Formula & Space group & System & Theory & Remark & Electron affinity [eV] & measured \\
\hline
cobalt trifluoride & #167 & (10$\bar{1}$0) face, 5.9 Å slab & GGA-PBE & not the ground state & 7.6 & - \\
AlSb & F-43m & (110) surface, 11.0 Å film & HSE06@PBE & - & 4.0 & electron affinity 3.6 eV ((110) face, photoelectric threshold minus the band gap) \\
β-gallium oxide & - & (100) face, 12.1 Å slab & PW91 & - & 5.1 & electron affinity 4 eV (single crystal, (100) face, photoemission spectroscopy) \\
PbSO3 & P21/m & (010) surface, 8.1 Å film & PBE+rVV10L & - & 3.5 & - \\